## Ga4TeSeS2, 2D form
HSE results
calculated widest band gap in the vicinity of the Fermi level: 2.331 eV
calculated gap between the highest occupied and lowest unoccupied levels: 2.331 eV

## PdIn (space group Pm-3m), (110) surface, 13.8 Å film
GGA-PBEsol results
mean distance to the closest neighbouring atom: 2.762 Å
separation of the film's two opposite outermost atomic planes: 11.75 Å
closest atom–atom distance: 2.700 Å

## CdPSe3 (space group R-3), 2D form, 2-layer slab
LAK results
electron effective mass: 0.18 m₀

## GeBiSb3Te7 (space group P3m1), neutral Vac_Te (site 5 of 7), supercell size: 36 atoms, reference: pure elements
rev-vdW-DF2 results
formation energy E_f: 1.90 eV

## MnZn5Se6 (space group Pmm2), P_Se (site 4 of 4), site fraction 1/12
HSE results
calculated widest band gap in the vicinity of the Fermi level: 0.977 eV
calculated gap between the highest occupied and lowest unoccupied levels: 0.000 eV
M_tot per cell: 9 μB
maximum atom-resolved spin moment: 4.322 μB

## (100)-oriented ordered Ge0.5Si0.5O2 surface (space group Cmmm), 12.1 Å slab
HSE06@PBE results
calculated minimum direct band gap: 4.738 eV

## ordered Hf0.2Zr0.8N (space group Immm)
r2SCAN+rVV10 results
calculated band gap Eg: 0.00 eV

## Fe3Si (space group Fm-3m), (110) surface, 7.9 Å film
r²SCAN results
net spin moment: 1.81 Bohr magnetons per atom

## SrNiO2 (space group Cmcm)
GGA-PBEsol results
lattice parameter a: 3.655 Å
unit cell dimension b: 16.09 Å
lattice constant c: 3.701 Å
mass density: 5.444 g/cm^3
mean distance to the closest neighbouring atom: 2.011 Å
closest atom–atom distance: 1.862 Å
measured: a = 3.581, b = 16.362, c = 3.915 Å (diffraction, on the paper's own axes)

## (010)-oriented marcasite-type osmium diphosphide surface, 14.7 Å slab
HSE results
IP: 5.93 eV

## (11-20)-oriented GaAlNP surface (space group R3m), 8.7 Å slab
r²SCAN results
conduction band minimum below the vacuum level: 4.42 eV

## Sb4S3SeTe2, sheet
HSEsol results
remark: doubtful
conduction band minimum below the vacuum level: 4.50 eV

## TaNbW3 (space group I4mm), (110) surface, 6.8 Å film
GGA-PBE results
density of states within about 0.2 eV of the Fermi energy: 1.069 states/eV per atom

## (010)-oriented C54 titanium disilicide surface, 6.2 Å slab
GGA-PBE results
WF: 4.68 eV
measured: TiSi2 (Fddd): work function = 3.95 eV

## HfTiGeSi3 (space group C2)
PET-OMat-S (machine-learned potential) results
formation energy from the elements: -0.45 eV per atom

## iridium(IV) oxide, (100)-oriented slab, thickness ≈ 11 Å
LDA results
calculated band gap Eg: 0.00 eV